{"formula": "Cs3F2Br", "sg": "P-3m1", "case": "-3% equibiaxial strain in (10-10)", "xc": "PBEsol+D3", "theoretical Eg^dir [eV]": 4.428}
{"formula": "ZrS2Br2", "sg": "C2/m", "case": "-1% equibiaxial strain in (001)", "xc": "DFT-LDA", "theoretical Eg^dir [eV]": 1.335}
{"formula": "ordered Ge0.5Si0.5O2", "sg": "I-4", "xc": "PBE0", "theoretical Eg^dir [eV]": 7.595}
{"formula": "B7N5P2", "sg": "I-4m2", "case": "at 5 GPa", "xc": "DFT (PBEsol)", "theoretical Eg^dir [eV]": 0.817}
{"formula": "elpasolite Rb2KGaF6", "sg": "Fm-3m", "xc": "DFT (r2SCAN)", "theoretical Eg^dir [eV]": 7.079}
{"formula": "MgCs2H4", "sg": "I4/mmm", "case": "-2.4% equibiaxial strain in (100)", "xc": "GLLB-SC", "theoretical Eg^dir [eV]": 6.546}
{"formula": "ordered PbSe0.5Te0.5", "sg": "Pmm2", "observed": "PbSe0.5Te0.5 (alloy, Fm-3m): band gap 0.3 eV (300 K, optical gap)", "xc": "DFT (r2SCAN)", "theoretical Eg^dir [eV]": 0.735}
{"formula": "TiGeO4", "sg": "I41/a", "case": "on the lattice of HfGeO4", "xc": "DD-r2SCANH+SOC", "theoretical Eg^dir [eV]": 4.226}
{"formula": "H4PbNCl3", "sg": "R3", "xc": "evGW0@r2SCAN", "theoretical Eg^dir [eV]": 5.051}
{"formula": "RbSrAs", "sg": "P4/nmm", "xc": "DFT (r2SCAN)", "theoretical Eg^dir [eV]": 1.422}
{"formula": "half-Heusler PdTiGe", "xc": "revPBE0", "theoretical Eg^dir [eV]": 2.728}
{"formula": "ordered Mg0.75Zn0.25O", "sg": "Cmmm", "case": "+3.6% equibiaxial strain in (001)", "xc": "MS1", "theoretical Eg^dir [eV]": 3.385}
{"formula": "CsKS2", "sg": "Imm2", "case": "on the lattice of CsRbS2", "xc": "HSEsol", "theoretical Eg^dir [eV]": 2.922}
{"formula": "Al5In2As7", "sg": "I-4m2", "xc": "HISS+SOC", "theoretical Eg^dir [eV]": 2.067}
{"formula": "Rb5BrI4", "sg": "I4/mmm", "xc": "mBEEF", "theoretical Eg^dir [eV]": 4.774}
{"formula": "post-perovskite calcium tin oxide", "xc": "r2SCAN+D3(BJ)-ATM", "theoretical Eg^dir [eV]": 3.396}